Simulation summary

When ordered Ge0.625Si0.375 in P3m1 (P = 4 GPa) is calculated with PBE, the computed E_g^dir is 0.399 eV.
When baddeleyite-type TiO2 in P21/c is calculated with HSE06, the computed E_g^dir is 3.785 eV. When TiO2 (anatase, I41/amd) is measured, the smallest direct gap is 3.5 eV.
When GeO2 in I41/amd is calculated with TASK, the computed E_g^dir is 4.460 eV. In experiments on GeO2 (rutile, P42/mnm), the band gap is 4.68 eV (10 K, optical absorption).
We ran HSE06@PBE on LiNbS3 in R3c and found that its computed E_g^dir is 2.000 eV.
We ran r2SCAN+rVV10 on YSc2N3 in C2/m (+1% biaxial strain in the (100) plane) and found that its computed E_g^dir is 0.890 eV.
When SiGeC14 in Imm2 (+1.5% biaxial strain in the (100) plane, other dimensions held) is calculated with GLLB-SC, the computed E_g^dir is 2.002 eV.
When Sr2SnTiO6 in I4/m is calculated with PBEsol, the computed E_g^dir is 3.090 eV.
When a sheet of ScGeBiTe4 is calculated with LDA, the computed E_g^dir is 0.884 eV.
When Ca3ZnO4 in Pm-3m is calculated with HSE06, the computed E_g^dir is 2.442 eV.
We ran revPBE on Sc8AlInN10 in R-3m (at 12 GPa) and found that its computed E_g^dir is 1.150 eV.
We ran HSE06@PBE on W2MoO9 in Cmmm (at 7.5 GPa) and found that its computed E_g^dir is 2.637 eV.
We ran HSE06 on K5NaSe3 in P-62m and found that its computed E_g^dir is 2.013 eV.
We ran HSE06@PBE on beta-Si3N4 in P63/m (at 16 GPa) and found that its computed E_g^dir is 6.249 eV. In the lab, Si3N4 (γ, spinel, Fd-3m) at ambient pressure shows a band gap of 5.05 eV (direct).
When rutile MgF2 is calculated with HSE06@PBE, the computed E_g^dir is 9.106 eV. Experiment gives it a band gap of 12.4 eV (reflectance).
When Tl3NbS2Se2 in Fmm2 (biaxially strained by -3.6% in the (001) plane) is calculated with PBEsol, the computed E_g^dir is 1.292 eV.
When ordered W0.5Mo0.5S2 in P-3m1 is calculated with HSE06@PBE, the computed E_g^dir is 2.201 eV. Experiment gives W0.5Mo0.5S2 (alloy, 2H, P63/mmc) a smallest direct gap of 1.94 eV (80 K, reflectance spectroscopy).